First-principles data

When Nb<sub>2</sub>V<sub>3</sub>Mo<sub>2</sub> in R-3m is calculated with HSE (remark: doubtful: this method may have relaxed the cell to another structure than the given one), the volume per atom is 15.0 A^3/atom.

When CS2 in Cmce is calculated with PET-MAD-S 1.6+D3(BJ) (machine-learned potential), the volume per atom is 25.2 A^3/atom.

When KNaPH in P3m1 (-1.5% uniaxial strain along [11-20]) is calculated with GGA-PBEsol, the volume per atom is 22.0 A^3/atom.

We ran HSE on ordered Al<sub>1.25</sub>Ga<sub>0.75</sub>NAs in Cm and found that its volume per atom is 16.7 A^3/atom.

When LaCu2BiO2Se2 in P4mm is calculated with PBEsol+U, the volume per atom is 17.2 A^3/atom.

When Sc4Pt3Zn in P4/mmm (-1.6% biaxial strain in the (001) plane) is calculated with PET-OMat-S (machine-learned potential), the volume per atom is 18.0 A^3/atom.

We ran PET-OMAD-S (machine-learned potential) on TiCr2 in Fd-3m and found that its volume per atom is 13.0 A^3/atom. In experiments on TiCr2 (P63/mmc), the volume is 14.05 Å³/atom (diffraction).

We ran PBEsol+D3(BJ) on germanium disulfide in P4<sub>2</sub>/nmc (at 4 GPa) and found that its volume per atom is 19.1 A^3/atom. Measurements on GeS2 (I-42d) at ambient pressure find a volume of 22.88 Å³/atom (diffraction).

When Zr2IrNi3Si4 in P-4m2 is calculated with GGA-PBEsol, the volume per atom is 13.8 A^3/atom.

We ran r²SCAN on Pt<sub>3</sub>Ir<sub>2</sub>Co<sub>5</sub> in P3m1 ((0001)-plane biaxial strain: +2.25%) and found that its volume per atom is 13.5 A^3/atom.

We ran rVV10 on C<sub>14</sub>H<sub>14</sub>B<sub>2</sub>N<sub>2</sub>O<sub>12</sub>Pt in P-1 (at 4.5 GPa) (remark: doubtful: the cell isn't fully relaxed) and found that its volume per atom is 8.4 A^3/atom. In the lab, C14H14B2N2O12Pt (P-1) at ambient pressure shows a volume of 9.90 Å³/atom (173 K, diffraction).

When NbV<sub>4</sub>Ni in F-43m is calculated with GGA-PBEsol, the volume per atom is 13.7 A^3/atom.

We ran GGA-PBEsol on zinc sulfide in P3m1 ((10-10)-plane biaxial strain: -1%) and found that its volume per atom is 19.0 A^3/atom. Experiment gives unstrained ZnS (16-layer polytype, P63mc) a volume of 19.78 Å³/atom (diffraction).

When CaMg<sub>6</sub>La in P-6m2 is calculated with r²SCAN, the volume per atom is 27.4 A^3/atom.

We ran GGA-PBEsol on ordered HgSe<sub>0.5</sub>S<sub>0.25</sub>Te<sub>0.25</sub> in I-42m and found that its volume per atom is 29.4 A^3/atom.

When CdPbMg2O4 in Pmm2 is calculated with vdW-DF-cx, the volume per atom is 15.5 A^3/atom.